DFT results

## SeTeZr [P3m1, trigonal], atomically thin sheet, number of layers: 3
DFT-LDA results
remark: doubtful
electron work function: 5.1 eV

## RbAu [Pm-3m], (110) surface, 11.9 Å film
vdW-DF-C09 results
VBM depth below vacuum: 2.2 eV

## trilithium nitride (Li<sub>3</sub>N) [P6/mmm, hexagonal], (10-10) surface, thickness t = 12.5 Å
r2SCAN+D3(BJ) results
VBM depth below vacuum: 2.8 eV

## (11-20) CoCuSb<sub>2</sub>Ti<sub>2</sub> surface [R3m, rhombohedral], thickness t = 4.2 Å
MACE-MPA-0 (machine-learned potential) results
specific surface energy: 1.2 J m⁻²

## sinoite (disilicon dinitride oxide)
DFT (PBEsol) results
electron band mass: 0.46 m_0

## rhodium monosilicide (RhSi) [P2<sub>1</sub>/c, monoclinic]
DFT (PBE) results
atomic volume: 14 Å³/atom
experiment: volume = 13.04 Å³/atom (diffraction)

## (11-20) B<sub>2</sub>NP surface [R3m, rhombohedral], thickness t = 4.3 Å
DFT (PBEsol) results
specific surface energy: 1.1 J m⁻²

## MgO<sub>2</sub>Zn [P4/mmm, tetragonal]
PW91 results
remark: doubtful: it includes the strain energy of another functional's geometry
excess enthalpy over a mechanical mixture of Fm-3m MgO and Fm-3m ZnO: -7.225 meV atom⁻¹